formula  symmetry  system  measured  functional  V/N [Å3/atom]
RbNa2SbO4  I-42m, No. 121  +2% (001) biaxial strain  -  DFT-PBEsol  17.3
AgAl3As2Te2  P-4m2, No. 115  -  -  PET-MAD-S 1.6 (machine-learned potential)  26.6
NaInTe2  R-3m, No. 166  -  NaInTe2 (I4/mcm): volume = 31.53 Å³/atom (diffraction)  vdW-DF2  34.2
Cs2LiAlCl6  Fm-3m, No. 225  P = 0.5 GPa  -  DFT-r2SCAN  25.3
WAlS4  C2/m, No. 12  -  -  HSE12s  18.9
Ca2MgPd2  Immm, No. 71  +0.8% (001) biaxial strain  -  DFT-r2SCAN  22.8
VN  P-62m, No. 189  -  VN (Fm-3m): volume = 8.77 Å³/atom (diffraction)  DFT-PBEsol  9.0
LiAlI4  I-4  -0.5% biaxial strain in the (100) plane  -  Hartree-Fock+SOC  51.7